Compound  Symmetry  observed  Theory  Volume per atom [Å³ per atom]
monoclinic O₂Zr  -  volume = 11.88 Å³/atom (diffraction)  SevenNet-l3i5+D3(BJ) (machine-learned potential)  12
Sc4AlN5  I4/mmm  -  PET-MAD-S 1.6 (machine-learned potential)  11
Al₂CoNi  P2₁  -  EAM (force field)  12
ScNbO4  I41/a  -  GGA-PBEsol  11
AlO₃Sc  R3c  AlO3Sc (Pnma): volume = 9.30 Å³/atom (293 K, diffraction)  MACE-MPA-0 (machine-learned potential)  10
cubic perovskite Br₃CdCs  -  volume = 30.28 Å³/atom (diffraction)  DFT-LDA  32
ordered MnSi₀.₅Ge₀.₅  P2₁  -  GGA-PBE  12
InScO3  C2/m  -  PET-OMAD-S (machine-learned potential)  13